We ran PBE on Hf2TbB6 (P6/mmm) and found that its bulk modulus B0 is 219 GPa.
When GdLa3O4Cl4 (Pmm2) is calculated with r2SCAN, the bulk modulus B0 is 76 GPa.
When Rh2B (Pnnm) is calculated with r2SCAN, the bulk modulus B0 is 254 GPa.
We ran r2SCAN on KCeSe4 (P4/nbm) and found that its bulk modulus B0 is 34 GPa.
We ran r2SCAN on CuScSi (Pnma) and found that its bulk modulus B0 is 121 GPa.
When NaN3 (C2/m) is calculated with r2SCAN+rVV10, the bulk modulus B0 is 30 GPa. Experimentally, NaN3 (C2/m) has a bulk modulus of 17.56 GPa (equation of state).
We ran r2SCAN on W2VCP (Cmcm) and found that its bulk modulus B0 is 257 GPa.
We ran r2SCAN on η-Hf3N2 and found that its bulk modulus B0 is 223 GPa.